At the HSE06+D3 level, ErPdBi [F-43m] shows a C33 of 165 GPa, a C44 of 53.8 GPa and a C66 of 53.8 GPa.
According to BLYP, EuGeS4Zn [Fddd] (remark: in its own antiferromagnetic order) has a magnetization M of 0.00 μB/atom.
According to revPBE, Cu2Sc [I4/mmm] has a ΔEf of -0.26 eV/atom.
According to r2SCAN+rVV10, perovskite O3TiY has an a-axis lattice constant of 5.701 Å, a unit-cell parameter b of 7.571 Å and a lattice parameter c of 5.288 Å. In the lab, O3TiY (Pnma) shows a = 5.689, b = 7.609, c = 5.335 Å (293 K, diffraction, on the paper's own axes).
According to rVV10, titanite-type CaO5Si2 [C2/c] has an average volume per atom of 10.4 Å³/atom. In experiments on CaO5Si2 (C2/c), the volume is 10.00 Å³/atom (diffraction).
According to RPBE, C15 Cr2Nb has an average volume per atom of 14.2 Å³/atom. In the lab, it shows a volume of 14.13 Å³/atom (diffraction).
At the G0W0 and the Wannier-Mott model, for the lowest exciton, which may be dark or indirect level, ISbTe [C2/m] (structure from r2SCAN with the rVV10 vdW correction) (remark: estimated for the indirect exciton, with the direct one at 1.77 eV, and with the binding by the Wannier–Mott model) shows a calculated Eg,opt of 1.36 eV. Experiment gives ISbTe (phase not stated) an optical gap of 1.28 eV (in the basal plane, E perpendicular to c).
According to BEEF-vdW, PbF2 [Fm-3m] has a longitudinal acoustic velocity (vL) of 3.50 km/s, a vT of 1.73 km/s and a ΘD of 218 K. As measured, PbF2 (Fm-3m) has a longitudinal speed of sound of 3.407 km/s (fluorite, single crystal, 298 K, Hill average of single-crystal constants, resonance), a transverse speed of sound of 1.717 km/s (fluorite, single crystal, 300 K, Hill average of single-crystal constants, ultrasonic pulse) and a Debye temperature of 230 K (fluorite, low-temperature limit).
At the hybrid DFT (HSE06) level, AlSc2 [P63/mmc] shows a spin contribution to the Sc magnetic moment of 0.20 Bohr magnetons.
According to MS2, Heusler GaNi2Ti [Fm-3m] has a ΔEf of -0.55 eV/atom. Experiment gives it a formation enthalpy of -170 kJ/mol (give or take 0.023, by high-temperature direct reaction calorimetry).
At the SCAN level, FeB-type LaSi [Pnma] shows a magnetization M of 0.17 μB/atom.
According to DFT (r2SCAN), AlCaN3Si [Cc] has an energy required to separate the solid into free neutral atoms of 5.65 eV/atom.